BN (P63/mmc): theory against experiment

Density
- calculated, rVV10: 2.248 g/cm³
- calculated, r2SCAN+rVV10: 2.17 g/cm³
- calculated, r2SCAN+D4: 2.16 g/cm³
- calculated, r2SCAN: 2.21 g/cm³
- calculated, HSE06: 1.9 g/cm³
- calculated, HSE06+D3: 2.17 g/cm³
- measured: 2.26 g/cm³ (hexagonal, polycrystal, pyrolytic BN, zero porosity)
- measured: 2.25 g/cm³ (graphite-like, crystal specific gravity)
- measured: 2.2 g/cm³ (hexagonal)
- measured: 2.27 g/cm³ (hexagonal, theoretical density)

C12
- calculated, rVV10: 189.7 GPa
- measured: 169 GPa (single crystal, 300 K)

Pressure slope of the gap
- calculated, r2SCAN+rVV10: -196 meV/GPa
- measured: -36 meV/GPa (for the indirect gap, from the optical absorption edge)

Bulk modulus
- calculated, LDA: 155.2 GPa
- calculated, GFN1-xTB (tight binding): 126.5 GPa
- calculated, r2SCAN+rVV10: 30 GPa
- calculated, rVV10: 134.6 GPa
- calculated, r2SCAN: 130 GPa
- measured: 27.4 GPa (hexagonal layered, AA' stacking, 300 K, high-pressure powder XRD in diamond anvil cell)
- measured: 36.5 GPa (hexagonal)

Cohesive energy
- calculated, r2SCAN+rVV10: 6.94 eV/atom
- calculated, the RPA on formation and cohesion (on r2SCAN's orbitals): 6.48 eV/atom
- calculated, the RPA on formation and cohesion (on PBEsol's orbitals): 6.42 eV/atom
- calculated, AFQMC on cohesion (with the RPA's size correction): 6.78 eV/atom
- calculated, r2SCAN: 6.87 eV/atom
- calculated, diffusion Monte Carlo on cohesion (with LDA's fixed nodes): 6.82 eV/atom
- measured: 6.6 eV per atom (hexagonal)

Highest zone-center phonon (calculated without LO-TO splitting)
- calculated, r2SCAN+rVV10: 1376 cm⁻¹
- calculated, GFN1-xTB (tight binding): 1255 cm⁻¹
- calculated, LDA: 1419 cm⁻¹
- calculated, rVV10: 1330 cm⁻¹
- calculated, vdW-DF-cx: 1348 cm⁻¹
- calculated, r2SCAN: 1369 cm⁻¹
- measured: 1367 cm⁻¹ (hexagonal, AA' stacking, infrared spectroscopy)
- measured: 1366 cm⁻¹ (hexagonal, AA' stacking, Raman spectroscopy)
- measured: 1365 cm⁻¹ (hexagonal layered (h-BN), powder, Raman spectroscopy)
- measured: 1370 cm⁻¹ (hexagonal, Lorentz oscillator parameters from literature infrared data)